First-principles data

According to r²SCAN, Pb5SSe2Te2 (R-3m, #166) (ordered R-3m structure with 29% unlike-atom pairs) has a lattice constant a of 4.441 Å, a lattice constant c of 54.30 Å, a density of 7.956 g/cm³ and a mean distance to the nearest neighbour of 3.116 Å.

At the GGA-PBEsol level, LiSbSe2 (R-3m) shows an elastic Debye temperature of 261.9 K.

According to r²SCAN, Co4W (I4/m, #87) has a density of states within about 0.2 eV of the Fermi level of 0.724 states/eV per atom, a spin polarisation near the Fermi level of -66.91 %, a shear modulus (Hill average) of 104.8 GPa, a Young's modulus (Hill average) of 275.0 GPa, an elastic constant C11 of 367.5 GPa and an elastic constant C12 of 184.3 GPa.

Measurements on SrTe (Fm-3m) at ambient pressure find a smallest direct gap of 3.6 eV (optical spectroscopy). At the LDA level, CsCl-type SrTe (Pm-3m) (at 1 GPa) (remark: doubtful: the gap is so narrow that the bands may be crossed or inverted) shows a calculated band gap of 0.12 eV.

At the GGA-PBEsol level, Ni2Cu4SiGeO10 (Cm, #8) (under uniaxial strain of +2.25% in the [001] direction, other dimensions fixed) (remark: doubtful: two programs disagree under PBEsol) shows a density of states within about 0.4 eV of the Fermi level of 0.355 states/eV per atom.

At the vdW-DF level, Au5W (P-62m, #189) ((0001)-plane biaxial strain: +2.4%) shows a calculated band gap of 0.00 eV.

According to SCAN, ZrTi7S8 (P-6m2) (remark: doubtful: it includes the strain energy of another functional's geometry) has a formation energy of -1.68 eV per atom.

According to GGA-PBEsol, BiTh (R-3m, #166) has a formation energy of -0.30 eV per atom.

According to r2SCAN+D3(BJ), C28H16N2 (C2/c, #15) (+2.4% [010]/[001] shear strain) has an energy relative to the unstrained cell of 0.055 meV/atom and a shear stress of 0.021 GPa.

At the PET-OMat-S (machine-learned potential) level, Ir2Ti4Si3Ge (Cm, #8) shows a shear modulus (Hill average) of 98.47 GPa, a Young's modulus (Hill average) of 247.5 GPa, a highest zone-centre vibration of the computed cell of 471.2 cm⁻¹, an energy relative to the Amm2 order of -0.275 meV/atom, a Poisson's ratio (Hill average) of 0.257 and a longitudinal speed of sound in a polycrystal of 6.096 km/s.

At the MS-B86bl level, 2H-NbSe2 (P63/mmc) (+1.5% uniaxial strain along [1-100]) shows a density of states within about 0.2 eV of the Fermi level of 0.921 states/eV per atom.

According to rev-vdW-DF2, chloromagnesite (magnesium chloride) has an elastic constant C33 of 27.26 GPa, an elastic constant C44 of 5.94 GPa and a Poisson's ratio (Hill average) of 0.263.

At the r2SCAN+D3(BJ) level, C8H2Cl4O4 (C2/m, #12) (remark: doubtful) shows a hole mass (harmonic mean over directions) of 6.079 m_e.

According to HSE06, Zn3Cd3S2Se4 (P3m1, #156) has a calculated smallest direct gap of 1.878 eV.

According to r²SCAN, a two-dimensional (2D) nanosheet of MoWS3Se (uniaxially strained in-plane by +2%, normal to a shortest lattice vector, remaining dimensions unchanged) has a mean electron effective mass of 0.36 electron masses.

According to LDA, Pb2FeNbO6 (Fm-3m) (remark: not the ground state) has a net magnetic moment of 0.45 μB per atom.

Measurements on MoN (hexagonal, ordered, P63mc) find a band gap of 0 eV (a metal, no gap). According to MS2, zinc-blende molybdenum mononitride has a calculated band gap of 0.00 eV.

At the r²SCAN level, PdLa2P2 (P63/mmc, #194) (P = 1.5 GPa) shows a calculated band gap of 0.00 eV.

At the GFN1-xTB (tight binding) level, Ga8P4As3Sb (P3m1, #156) shows a bulk modulus of 63 GPa.

According to HSE06, SrGe2Se3 (Immm, #71) has a calculated band gap of 1.35 eV.

At the HSE06+D3(BJ) level, In3Te4 (R-3m) (-1.6% uniaxial strain along [1-100]) shows a calculated band gap of 0.00 eV.

According to vdW-DF-cx, Zn6Mo (Fm-3m, #225) has a volume of 15.4 Å³ per atom.

According to r²SCAN, Zn4RbP3 (R-3m, #166) has a formation energy of -0.39 eV per atom.

According to rVV10, NbP6O12 (R-3) has a density of states within about 0.4 eV of the Fermi level of 0.281 states/eV per atom.

At the r²SCAN level, Ta4Co7Ag (R-3m) (-2% uniaxial strain along [1-100]) shows a density of states within about 0.4 eV of the Fermi level of 1.037 states/eV per atom, a spin polarisation near the Fermi level of -1.54 %, a largest spin moment on one atom of 1.655 μB, an energy relative to the unstrained cell of 3.601 meV/atom and a uniaxial stress, positive in tension of -4.609 GPa.

At the r2SCAN+rVV10 level, CdI3 (C2) (+0.8% biaxial strain in the (100) plane) shows a calculated band gap of 2.15 eV.

According to r²SCAN, Cu2Au3 (R-3m, #166) (at the lattice parameters of Pd3Cu2) has a bulk modulus of 283 GPa.

According to PET-OMat-S (machine-learned potential), Co2LiSi (Fm-3m) (on the lattice of Co2FeSi) has a bulk modulus of 116 GPa.

At the GGA-PBEsol level, HoMn2 (Fd-3m) shows a density of states within about 0.2 eV of the Fermi level of 5.003 states/eV per atom and a spin polarisation near the Fermi level of -81.46 %.

At the GGA-PBEsol level, A15 IrNb3 shows a density of states within about 0.2 eV of the Fermi level of 0.672 states/eV per atom, a shear modulus (Hill average) of 109.1 GPa, a Young's modulus (Hill average) of 284.4 GPa, an elastic constant C11 of 454.7 GPa, an elastic constant C12 of 134.7 GPa and an elastic constant C44 of 84.02 GPa.

At the HSEsol level, ZnPt6Sc (P4/mmm, #123) shows a calculated band gap of 0.00 eV.

At the r²SCAN level, Mg2Ti4CN (P-3m1) (-1% uniaxial strain along [0001]) shows a lattice constant a of 3.079 Å, a lattice constant c of 14.54 Å, a density of 3.701 g/cm³, a mean distance to the nearest neighbour of 2.340 Å, a shortest distance from N to its first shell of neighbours of 2.085 Å and a longest distance from N to its first shell of neighbours of 2.085 Å.